| Formula | Symmetry | Functional | Remark | Result | measured |
|---|---|---|---|---|---|
| Pr(OH)3 | P63/m | HSE | 4f levels left out | calculated Eg^dir 5.41 eV; calculated Eg (with SOC) 5.40 eV | - |
| monoclinic ZrMo2O8 | C2/m, no. 12 | HSE | - | calculated Eg^dir 4.66 eV | - |
| tetragonal MgBeTe2 | I-42d, no. 122 | HSEsol | - | calculated Eg^dir 2.71 eV; density 4.44 g/cm3; energy above the convex hull of competing phases 37 meV/atom | - |
| double perovskite NaGdMgWO6 | - | HSE | - | calculated Eg^dir 5.09 eV | - |
| cubic RhPSe | P213, no. 198 | HSE | - | calculated Eg^dir 2.11 eV | - |
| Ag2InGaSe4 | I-4 | HSE | - | calculated Eg^dir 1.19 eV; calculated Eg (with SOC) 1.12 eV | AgGa0.5In0.5Se2 (alloy, I-42d): band gap = 1.4 eV (optical transmission edge) |
| HfSnO4 | Cmmm | HSE | - | calculated Eg^dir 4.17 eV; calculated Eg (with SOC) 4.18 eV | - |
| triclinic Y7Cu3Te12 | P1, no. 1 | HSE | - | calculated Eg^dir 1.77 eV | - |